First-principles data

r2SCAN+rVV10 predicts that Sb2TeCl (R-3m, no. 166) has a ΔEf of -0.39 eV atom⁻¹. DFT-r2SCAN predicts that HfSi2O6 (C2/c, no. 15) has a ΔEf of -3.26 eV atom⁻¹. r2SCAN+rVV10 predicts that luzonite-type In0.25Ga0.75P has a ΔEf of -0.45 eV atom⁻¹. r2SCAN+rVV10 predicts that Ho4Sb3Te (Pmmm) has a ΔEf of -1.44 eV atom⁻¹. DFT-r2SCAN gives Ga2Si2O7 (P-1, no. 2) a ΔEf of -2.56 eV atom⁻¹. HSE06+D3 predicts that CdI2-type magnesium iodide has a ΔEf of -1.22 eV atom⁻¹. In the lab, it shows a formation enthalpy of -364.1 kJ/mol, or -1.258 eV/atom (quoted from a thermochemical compilation). r2SCAN+rVV10 predicts that ZnGa2 (Fddd, no. 70) has a ΔEf of 0.09 eV atom⁻¹. DFT-r2SCAN gives ScAu4In (C2/m, no. 12) a ΔEf of -0.54 eV atom⁻¹. DFT-HSE06 predicts that chalcopyrite silver aluminum selenide has a ΔEf of -0.77 eV atom⁻¹. r2SCAN+rVV10 predicts that Cd3BeS4 (I-42m, no. 121) has a ΔEf of -0.87 eV atom⁻¹. r2SCAN+rVV10 predicts that GeTa2O6 (C2/c, no. 15) has a ΔEf of -2.73 eV atom⁻¹. DFT-r2SCAN predicts that ZnBeSi2N4 (I-4) has a ΔEf of -1.13 eV atom⁻¹. r2SCAN+rVV10 gives SrPd4Sb2 (P42/mnm, no. 136) a ΔEf of -0.67 eV atom⁻¹. r2SCAN+rVV10 predicts that LaBiTe (Pnma, no. 62) has a ΔEf of -1.39 eV atom⁻¹. r2SCAN+rVV10 predicts that Bi2Se2S (Pnma, no. 62) has a ΔEf of -0.43 eV atom⁻¹. DFT-HSE06 gives Sc3MoN4 (P-1, no. 2) a ΔEf of -1.68 eV atom⁻¹.